At the PET-OMat-S+D3(BJ) (machine-learned potential) level, Sb4Se3Te3 in P-1 (+2% biaxial strain in the (001) plane) shows a mean atomic volume of 29.3 Å^3/atom. According to PET-OMat-S (machine-learned potential), Mn6TaPtN2 in P4/mmm has a mean atomic volume of 11.4 Å^3/atom. According to SevenNet-l3i5 (machine-learned potential), WMoCoB₂ in Cmmm has a mean atomic volume of 10.5 Å^3/atom. According to PET-OMAD-S (machine-learned potential), Hf3ZrO8 in P-4m2 has a mean atomic volume of 10.9 Å^3/atom. At the PBE level, CdMgSSe in P3m1 (biaxially strained by +1.5% in the (0001) plane) shows a mean atomic volume of 26.9 Å^3/atom. At the PBE+U level, K₂Ni₃ZrF₁₂ in R-3m shows a mean atomic volume of 16.6 Å^3/atom. According to PBEsol, Ba₂HgGa₂O₆ in R-3m has a mean atomic volume of 17.0 Å^3/atom. At the PBEsol level, Bi₂Te in Cmce (P = 6 GPa) shows a mean atomic volume of 28.8 Å^3/atom. At the PBE level, SrSnSe₂ in Imma shows a mean atomic volume of 29.9 Å^3/atom. At the LDA level, Ba₄Bi₃ in I-43d shows a mean atomic volume of 40.2 Å^3/atom. Experiment gives it a volume of 41.94 Å³/atom (diffraction). At the SevenNet-0 (machine-learned potential) level, Sr₂HfNbO₆ in P4/mmm shows a mean atomic volume of 14.0 Å^3/atom. At the PBE level, GeSi3 in P3m1 (-1.2% biaxial strain in the (0001) plane) shows a mean atomic volume of 20.7 Å^3/atom.